Calculated properties

Q: What does r2SCAN+rVV10 give for Rb4Cu4Br7Cl4 (P4/mmm, No. 123)?
A: The crystallographic density D_x is 4.31 g/cm3, the decomposition energy (negative if stable) is 25 meV/atom, the energy of cohesion is 3.08 eV per atom and the Fermi-level density of states is 0.24 per eV per atom.

Q: What does r2SCAN give for Sr2Au3Cd14 (R-3m, No. 166)?
A: The crystallographic density D_x is 9.10 g/cm3, the decomposition energy (negative if stable) is -3 meV/atom, the energy of cohesion is 1.79 eV per atom and the Fermi-level density of states is 0.33 per eV per atom.

Task: estimate the r2SCAN result for Cs2Al2As2O7 (P-3m1, No. 164).
Answer: crystallographic density D_x 4.43 g/cm3, decomposition energy (negative if stable) 79 meV/atom and energy of cohesion 4.86 eV per atom

Task: estimate the rev-vdW-DF2 result for LiBiTe2 (P3m1, No. 156).
Answer: heat of formation -0.5 eV per atom

Q: What does HSE06+D3 give for CuSbSCl2 (Cmcm, No. 63)?
A: The magnetization M is 0.0 Bohr magnetons per atom.

Q: What does r2SCAN give for Cu2MgO4 (P42/m)?
A: The crystallographic density D_x is 4.37 g/cm3 and the energy of cohesion is 4.13 eV per atom.

Q: What does r2SCAN+rVV10 give for CsInBiSb (Cmme, No. 67)?
A: The magnetization M is 0.0 Bohr magnetons per atom.

Q: What does r2SCANh give for Ca3Al2O6 (R-3c, No. 167)?
A: The atomic volume is 11 Å³ per atom.
Experiment gives Ca3Al2O6 (Pm-3m) a volume of 13.43 Å³/atom (diffraction).

Q: What does r2SCAN+U give for Co2As2O7 (C2/m, No. 12)?
A: The theoretical energy gap is 1.3 eV.

Task: estimate the r2SCAN+rVV10 result for Sr3ThAs2Te2 (R-3m).
Answer: heat of formation -1.8 eV per atom

Task: estimate the r2SCAN+D4 result for NH4IO4 (I41/a).
Answer: crystallographic density D_x 3.14 g/cm3 and decomposition energy (negative if stable) 302 meV/atom
Experiment gives it a density of 3.056 g/cm³ (tetragonal, 291 K).

Task: estimate the DD-r2SCANH with spin-orbit coupling result for BaSrAl8Te14 (Pm).
Answer: DD-r²SCANH direct–fundamental gap difference E_g,dir − E_g 0.02 eV

Task: estimate the r2SCAN result for ScNbBe2Si2 (P-6m2, No. 187) (no spin).
Answer: theoretical energy gap 0.0 eV

Task: estimate the PBE result for Rb4ZnO3 (P-1, No. 2).
Answer: atomic volume 24 Å³ per atom

Q: What does r2SCAN give for charge-ordered BaYCo2O5?
A: The heat of formation is -2.4 eV per atom.
In experiments on BaYCo2O5 (P4/mmm), the formation enthalpy is -2044 kJ/mol (with 5.018 oxygen atoms per formula unit, at 298 K, by solution calorimetry).

Task: estimate the r2SCAN+U result for Cr2O5 (C2/c) (element: Li).
Answer: avg. E_bind of interstitial Li 3.91 eV per atom, average open-circuit voltage (OCV) for Li insertion 3.91 V, volumetric strain ΔV/V_0 due to filling with Li 1.5 %, number of Li atoms inserted per formula unit 0.5 and decomposition energy after filling with lithium (negative if stable) 81 meV/atom

Q: What does r2SCAN give for Na2Ba2SnO5 (P4/mmm, No. 123)?
A: The atomic volume is 16 Å³ per atom.

Task: estimate the r2SCAN result for TiVN2 (I4_1/amd, No. 141).
Answer: largest local moment 1.46 μB, magnetic polarization J 0.00 T, absolute value of the spin polarization at E_F 0.0 % and ferromagnetic stabilization energy relative to the lowest competing magnetic order -176 meV per magnetic atom

Q: What does r2SCAN+rVV10 give for Ba2Sr(PO4)2 (R3m, No. 160)?
A: The heat of formation is -3.2 eV per atom.

Task: estimate the r2SCAN+U result for CoGeF8 (P2_1/c, No. 14).
Answer: volumetric strain ΔV/V_0 due to filling with Li 6.7 %, average open-circuit voltage (OCV) for Li insertion 6.01 V, avg. E_bind of interstitial Li 6.01 eV per atom, number of Li atoms inserted per formula unit 2 and decomposition energy after filling with lithium (negative if stable) 53 meV/atom

Task: estimate the r2SCAN result for Be2NCl (I-42d).
Answer: crystallographic density D_x 2.58 g/cm3, decomposition energy (negative if stable) 164 meV/atom and energy of cohesion 4.64 eV per atom

Q: What does r2SCAN+rVV10 give for ordered Cs0.5Li0.5ZnBr3 (I4/mcm, No. 140)?
A: The heat of formation is -1.2 eV per atom.

Task: estimate the r2SCANh result for Be2AsN3 (Cmc2_1, No. 36).
Answer: atomic volume 9 Å³ per atom

Task: estimate the r2SCAN+rVV10 result for BaGa2Te4 (I422, No. 97).
Answer: heat of formation -0.9 eV per atom